* CuAu2SbSe4 (I-4): GGA-PBEsol average volume per atom 24.8 A^3/atom
* NbW2Pt3 (P4/mmm): GGA-PBEsol heat of formation -0.36 eV per atom
* Mn2CoIn (F-43m), -1.5% (111) biaxial strain: HSE (remark: not the ground state) net magnetic moment μ 2.61 μB/atom; vs lab value: unstrained Mn2CoIn (F-43m): saturation moment per atom 0.475 μB (polycrystal, 5 K, SQUID)
* strontium peroxide (SrO2) (C2/c), -0.75% (001) biaxial strain: mTASK calculated band gap E_g 4.83 eV
* ZnHgSn2As4 (I-4): HISS orientationally averaged effective hole mass (harmonic average) 0.072 mₑ, energy of mixing ΔE_mix (reference states: HgSnAs2 and ZnSnAs2, both in space group I-42d) 3.798 meV atom⁻¹
* CdSnS2 (P4/mmm): r2SCAN+rVV10 density of electronic states g(E) within roughly 0.4 eV on either side of the Fermi level 0.147 states/eV per atom, ω_max(Γ) of the simulation cell 247.9 1/cm
* copper (Cu), uniaxial strain ∥ [110]: +2%: GGA-PBEsol EPC constant λ 0.122, mean free path of electrons at 300 K 40.22 nm; vs lab value: unstrained Cu (Fm-3m): electron–phonon coupling constant 0.08 (femtosecond pump-probe reflectivity)
* ZnHfF6 (R-3): PET-MAD-S 1.6 (machine-learned potential) (remark: without LO-TO splitting) highest optical phonon frequency at Γ 635 1/cm